Simulation summary

Pb7Se3Te4 (No. 166), R-3m-type order, 14% pairs of dissimilar atoms | DFT-PBEsol | ΔE vs. R3m order 0.525 meV per atom
C2H2BClF3N (P-1), at 0.5 GPa | r²SCAN+D3(BJ) | volume per atom 12 A^3/atom [observed: C2H2BClF3N (P-1) at ambient pressure: volume = 12.98 Å³/atom (173 K, diffraction)]
Au6InSb (No. 139) | DFT-PBEsol | cell parameter a 5.130 Å | c 11.35 Å | density ρ 15.77 g/cm³ | average nearest-neighbor distance 2.796 Å
LiAcFeH6 (No. 156), -1.5% uniaxial deformation along [0001], cell otherwise fixed | DFT-PBEsol (remark: doubtful) | mh* (harmonic average over directions) 6.165 m0
RuNiCu (No. 44), pressure: 7.5 GPa | SCAN | electronic DOS in a window of about ±0.2 eV centered on the Fermi energy 1.291 states/eV per atom | average Fermi velocity 2.273 10⁵ m/s
Y4CoPtPd (P2/m) | DFT-r2SCAN | density ρ 7.476 g/cm³ | average nearest-neighbor distance 2.925 Å | cell parameter a 8.357 Å | b-axis lattice constant 4.821 Å | c 8.383 Å | interaxial angle β in the conventional cell 109.6 degrees
Ni7Sn (Fm-3m) | SOGGA | net magnetic moment μ 0.3 μB per atom
SnS2 (No. 227), shear strain of +3.6% between the [001] and [110] directions | DFT-HSE06 | computed min. direct gap 2.139 eV | mh* (harmonic average over directions) 0.805 m0 | ΔE vs. the undeformed cell 3.597 meV per atom | shear stress τ 1.370 GPa [observed: unstrained SnS2 (P-3m1): smallest direct gap = 2.88 eV (optical measurement)]